Task: estimate the DFT-LDA result for LuTiSi [P4/nmm].
Answer: formation energy -0.71 eV atom⁻¹

Task: estimate the AM05 result for Pd5ZnAs [P4/mmm, No. 123].
Answer: atomic volume 15.0 Å^3/atom

Q: What does MS1 give for Zr2N2O [I4/mmm, No. 139] (remark: doubtful)?
A: The average electron effective mass is 0.36 m0.

As measured, SnO (P4/nmm) has a volume of 18.13 Å³/atom (296 K, diffraction).
Task: estimate the r²SCAN+D3(BJ) result for alpha-tin monoxide.
Answer: atomic volume 17.2 Å^3/atom

Task: estimate the N12 result for RbB2NbO6 [R-3].
Answer: bulk elastic modulus 50 GPa

Q: What does MACE-MPA-0 (machine-learned potential) give for WPtCu [P4/nmm] (-2% biaxial strain in the (110) plane)?
A: The atomic volume is 14.4 Å^3/atom.

Q: What does GGA-PBEsol give for Li2TaBiO6 [R3, No. 146]?
A: The mh* (harmonic average over directions) is 2.068 m0, the G_VRH is 82.12 GPa, the Young's modulus E in the Hill approximation is 200.1 GPa, the stiffness matrix element C11 is 213.1 GPa and the stiffness matrix element C12 is 50.96 GPa.

Q: What does r²SCAN+D3(BJ)-ATM give for Ca2MgN2 [C2/m] (+1% biaxial strain in the (001) plane, other dimensions held)?
A: The E(ε) − E(0) is 1.950 meV/atom and the average in-plane normal stress (+ tensile, − compressive) is 1.786 GPa.